We ran DFT (PBEsol) on beta-SiC (+3% biaxial strain parallel to (001)) and found that its mean atomic volume is 10.7 Å3/atom. In the lab, unstrained SiC (F-43m) shows a volume of 10.35 Å³/atom (diffraction). When 1T-NbTe₂ (space group P3̄m1) is calculated with vdW-DF-C09, the mean atomic volume is 26.3 Å3/atom. Experiment gives NbTe2 (C2/m) a volume of 26.20 Å³/atom (diffraction). When cubic Ti (space group Im3̄m) (at p = 5 GPa) is calculated with DFT (PBE), the mean atomic volume is 16.5 Å3/atom. As measured, Ti (Im-3m) at ambient pressure has a volume of 17.68 Å³/atom (298 K, diffraction). When MnFeCo3Ni3 (space group P-4m2) (-1% biaxial strain in the (001) plane) is calculated with DFT (PBE), the mean atomic volume is 11.1 Å3/atom. We ran GFN1-xTB (tight binding) on SiGe (space group Cm) (-3% uniaxial strain along [100]) and found that its mean atomic volume is 22.9 Å3/atom. When monoclinic TaNbN (space group Cm) is calculated with MACE-MPA-0 (machine-learned potential), the mean atomic volume is 13.7 Å3/atom. We ran DFT (PBEsol) on trigonal Ag₂CuSn (space group P3m1) (at p = 6 GPa) and found that its mean atomic volume is 16.6 Å3/atom. When trigonal GaAlNAs (space group P3m1) (+2% biaxial strain parallel to (0001)) is calculated with SevenNet-0 (machine-learned potential), the mean atomic volume is 17.6 Å3/atom. We ran r2SCAN meta-GGA on orthorhombic Hf₂ZrSiO₈ (space group Cmmm) and found that its mean atomic volume is 11.3 Å3/atom. When InTe-II (at p = 4 GPa) is calculated with DFT (PBE), the mean atomic volume is 28.6 Å3/atom. In experiments on InTe (Fm-3m) at ambient pressure, the volume is 29.22 Å³/atom (diffraction). We ran DFT (PBE) on tetragonal CoNi₃Si₈ (space group P4/mmm) and found that its mean atomic volume is 13.2 Å3/atom. We ran Stillinger-Weber (force field) on trigonal CdHgZn₂S₄ (space group P3m1) (-1% biaxial strain parallel to (0001)) and found that its mean atomic volume is 22.0 Å3/atom. When rhombohedral Mn₂HfTiO₆ (space group R3) (+1% biaxial strain parallel to (0001)) is calculated with DFT-LDA, the mean atomic volume is 10.7 Å3/atom. We ran DFT (PBEsol) on monoclinic Cu₂InGaO₄ (space group C2/m) ([001] axis strained uniaxially by +1%) and found that its mean atomic volume is 12.4 Å3/atom. We ran DFT (PBE) on tetragonal Ba₄Fe₂CuBi₈ (space group I4̄2m) and found that its mean atomic volume is 33.6 Å3/atom. We ran MEAM (force field) on rhombohedral NiAl (space group R3̄m) (+4.5% biaxial strain parallel to (0001)) and found that its mean atomic volume is 13.4 Å3/atom. Experiment gives unstrained NiAl (Pm-3m) a volume of 11.96 Å³/atom (diffraction).